DFT (PBEsol) run on ZnGe4S5 (I4/mmm), pressure: 6 GPa finished: atomic volume = 17.1 Å3/atom
DFT (PBE) run on Pt3Se4Te2 (C2/m), pressure: 1 GPa finished: atomic volume = 22.6 Å3/atom
SevenNet-l3i5 (machine-learned potential) run on L10 NiFe (P4/mmm), +3% biaxial strain in the (100) plane finished: atomic volume = 11.6 Å3/atom [experiment: unstrained NiFe (P4/mmm): volume = 11.49 Å³/atom (diffraction)]
DFT (PBEsol) run on TaVO5 (I4mm) finished: atomic volume = 17.0 Å3/atom [experiment: TaVO5 (Pnma): volume = 16.19 Å³/atom (diffraction)]
SevenNet-0 (machine-learned potential) run on ZnSiSb2 (P3m1) finished: atomic volume = 28.5 Å3/atom
DFT (PBEsol) run on Cu2PF (P-4m2) finished: atomic volume = 13.4 Å3/atom
PET-MAD-S 1.6 (machine-learned potential) run on HfMgZn4 (Pmma), biaxially strained by +1.5% in the (001) plane finished: atomic volume = 16.3 Å3/atom
PET-OMat-S (machine-learned potential) run on orthorhombic zinc silicon nitride finished: atomic volume = 10.6 Å3/atom
revPBE+D3(BJ) run on Ag2Cl (P-3m1) finished: atomic volume = 18.3 Å3/atom
DFT (r2SCAN) run on K3Li3Bi2 (P-6m2) finished: atomic volume = 34.3 Å3/atom
PET-MAD-S 1.6 (machine-learned potential) run on In2F (P-3m1) finished: atomic volume = 20.6 Å3/atom
MACE-MPA-0 (machine-learned potential) run on Ni2GeSi (Pmm2), uniaxial [001] strain of +0.8% finished: atomic volume = 12.4 Å3/atom